Crystal  Symmetry  System  experiment  Functional  Remark  Result
ordered AgCl0.6I0.4  Immm  (001) biaxial strain, ε = +2%  -  GGA-PBEsol  -  volume 23.2 Å3/atom
La2F3Br3  P-6  -  -  GGA-PBE  -  computed smallest valence-to-conduction band gap at the same k-point 3.670 eV
Ge2SSe  Pmn21  -  -  r²SCAN+rVV10  -  energy per atom referenced to the Pm atomic arrangement 0.920 meV/atom
α-GeTe  R3m  -  -  PET-MAD-S 1.6 (machine-learned potential)  -  elastic stiffness constant C44 31.59 GPa
FePtNi2  Pmm2  ε = +1.5% along [100], all other strain components zero  -  LAK  -  mean density of states in a window of roughly ±0.4 eV centred on E_F 0.528 states/eV per atom; spin polarization around the Fermi energy -52.91 %; largest single-site spin moment (m_max) 3.445 Bohr magnetons
ScAlO3 (scandium orthoaluminate)  C2/m  -  ScAlO3 (Pnma): volume = 9.30 Å³/atom (283 K, diffraction)  MACE-MPA-0+D3(BJ) (machine-learned potential)  -  volume 10.4 Å3/atom
ilmenite-type MnSnO3  R-3  -  -  HSE  doubtful: the step to a band edge, which was taken from another method's bands, may not hold here  computed smallest valence-to-conduction band gap at the same k-point 2.193 eV
VSn2Se6  P-3m1  -  -  r²SCAN+rVV10  -  mean density of states in a window of roughly ±0.2 eV centred on E_F 0.334 states/eV per atom; spin polarization around the Fermi energy 69.29 %; largest single-site spin moment (m_max) 1.658 Bohr magnetons
Sr2RuNbO6  I4/m  -0.75% biaxial strain in the (001) plane  -  PBEsol+D3(BJ)-ATM  -  mean density of states in a window of roughly ±0.2 eV centred on E_F 0.328 states/eV per atom; spin polarization around the Fermi energy -72.79 %; largest single-site spin moment (m_max) 0.565 Bohr magnetons; strain energy 1.390 meV/atom; ⟨σ_∥⟩ (tension positive) -2.545 GPa
Rb2Fe3Ge5O14  P-1  -  -  PBE+U  -  formation enthalpy -2.00 eV per atom
gamma-lithium orthoarsenate  -  (001) biaxial strain, ε = +0.75%  -  GGA-PBE  doubtful  hole effective mass (harmonic mean over directions) 4.553 m₀
YTaAg2Cu8  R3m  (0001) biaxial strain, ε = +1%  -  r²SCAN  -  volume 14.2 Å3/atom